Q: What does r²SCAN+rVV10 give for the (211) face of WCd7As16 (space group I222)?
A: The surface energy σ is 0.59 J m-2.

Task: estimate the r²SCAN result for VOsBe2 (space group I4/mmm).
Answer: heat of formation -0.15 eV atom⁻¹

Task: estimate the r²SCAN, averaged at 300 K, over all directions result for Ge3SiO8 (space group P2_1/c).
Answer: average effective mass of holes 1.38 m₀

In experiments on MnPtSi (Pnma), the saturation moment per atom is 0.9667 μB (powder, in a saturating field, 1.8 K, SQUID magnetometry).
Q: What does r²SCAN give for MnPtSi (space group Pnma)?
A: The magnetization M is 1.17 μ_B/atom.